First-principles data

* PbLiBr3 (Pm-3m, #221): HSE06 calculated E_gap 2.12 eV
* Ge2Sn4Se5Te (P3m1, #156): AM05 calculated E_gap 0.39 eV
* ordered Ge1.5Si1.5N4 (R3, #146), uniaxial strain ε = +3% along [0001]: LC-ωPBE calculated E_gap 10.20 eV
* InAgNiCu (Pmm2, #25): PBEsol calculated E_gap 0.00 eV
* Cu2Ag2O3 (I4_1/amd, #141), under an applied pressure of 6 GPa: WC calculated E_gap 0.00 eV; vs lab value: Cu2Ag2O3 (I41/amd): optical gap 2.2 eV (direct, RF sputtered film)
* KLiZnO2 (C2/m), +3.6% uniaxial strain along [001], other dimensions held: HSE06 calculated E_gap 3.80 eV
* NbCo4Pt (F-43m), +1.5% biaxial strain in the (001) plane: LDA calculated E_gap 0.00 eV
* matlockite-type gadolinium oxychloride, uniaxial strain ε = -1.5% along [001]: HSE06 calculated E_gap 6.00 eV
* PtNbS4 (P2/m, #10): rVV10 calculated E_gap 0.00 eV
* C3H6N8 (P-1, #2), under an applied pressure of 0.5 GPa: HSE06+D3(BJ) calculated E_gap 5.22 eV
* In2Au (Fm-3m, #225), ε_biax = +3% in the (110) plane: HSE06 calculated E_gap 0.00 eV; vs lab value: unstrained In2Au (Fm-3m): band gap 0 eV (a metal, no gap)
* Al2In4N5As (P3m1, #156), keeping the In4Ga2N5As lattice: HSE06 calculated E_gap 0.00 eV
* Nb4Li4SO7 (Cm, #8): HSE06 calculated E_gap 2.15 eV
* GaIn5As2Sb4 (Cm, #8), ε_biax = +0.5% in the (010) plane: PBEsol calculated E_gap 0.00 eV
* SnTaHfSe6 (Cm, #8), under an applied pressure of 4.5 GPa: HSE06+D3(BJ) calculated E_gap 0.00 eV
* SnPb3Se2Te2 (P4/mmm, #123), uniaxial strain ε = +1.5% along [110]: WC calculated E_gap 0.00 eV